DFT results

Task: estimate the GGA-PBE result for Rb2TiSe3 (space group Cmcm).
Answer: heat of formation -1.26 eV/atom

Task: estimate the r²SCAN+U result for AgCrF5 (space group C2/c).
Answer: heat of formation -2.30 eV/atom

Q: What does GGA-PBE give for wurtzite ZnS?
A: The heat of formation is -0.82 eV/atom.
Experiment gives ZnS (F-43m) a formation enthalpy of -206.1 kJ/mol.

Task: estimate the r²SCAN result for Sc4Hf6Co2Ni7 (space group P-1).
Answer: heat of formation -0.36 eV/atom

Task: estimate the r²SCAN result for AlFeMnTi (space group F-43m).
Answer: heat of formation -0.31 eV/atom

Q: What does r²SCAN give for CeRuCuP2 (space group P4/nmm)?
A: The heat of formation is -0.97 eV/atom.

Task: estimate the r²SCAN result for Li2Cs3Cl5 (space group P-4m2).
Answer: heat of formation -2.17 eV/atom

Task: estimate the GGA-PBE result for NbMn2N2H (space group P6_3/mmc).
Answer: heat of formation -0.38 eV/atom

Q: What does r²SCAN+rVV10 give for Eu4I5Br3 (space group Pm)?
A: The heat of formation is -2.04 eV/atom.

Task: estimate the r²SCAN result for BiCu2F7 (space group C2/c).
Answer: heat of formation -2.07 eV/atom

Q: What does r²SCAN give for Re5Lu3Si (space group C2/m)?
A: The heat of formation is -0.42 eV/atom.

Task: estimate the r²SCAN result for MnCdS2 (space group R3m).
Answer: heat of formation -0.94 eV/atom

Q: What does r²SCAN give for WB5 (space group P-6m2)?
A: The heat of formation is -0.18 eV/atom.

Q: What does r²SCAN give for VHgAgO4 (space group C2/c)?
A: The heat of formation is -1.44 eV/atom.

Q: What does r²SCAN give for Sn2NbTh3Ge3 (space group P6_3/mcm)?
A: The heat of formation is -0.67 eV/atom.

Q: What does r²SCAN+rVV10 give for AgIn2VS4 (space group Fddd) (no spin)?
A: The heat of formation is -0.56 eV/atom.

Q: What does r²SCAN give for SnRu2Se2I4 (space group C2/m)?
A: The heat of formation is -0.16 eV/atom.

Q: What does r²SCAN give for BeCO3 (space group P3_121)?
A: The heat of formation is -2.03 eV/atom.
As measured, BeCO3 (phase not stated) has a formation enthalpy of -245 kcal/mol (298.15 K).

Q: What does r²SCAN give for InPd2 (space group I4/mmm)?
A: The heat of formation is -0.50 eV/atom.
Measurements on InPd2 (Pnma) find a formation enthalpy of -181.2 kJ/mol, or -0.6261 eV/atom (powder, 320 K, liquid-tin solution calorimetry).

Q: What does r²SCAN+rVV10 give for Ag3KS2 (space group C2/m)?
A: The heat of formation is -0.48 eV/atom.

Task: estimate the r²SCAN result for O4N3H9S2 (space group P1).
Answer: heat of formation -0.62 eV/atom

Q: What does r²SCAN give for Ta2SrBaO7 (space group Immm)?
A: The heat of formation is -3.33 eV/atom.

Task: estimate the r²SCAN result for Cu2Mo2Ti3Zr5 (space group P4/mmm).
Answer: heat of formation -0.05 eV/atom

Task: estimate the GGA-PBE result for Al2RhLu2 (space group Immm).
Answer: heat of formation -0.62 eV/atom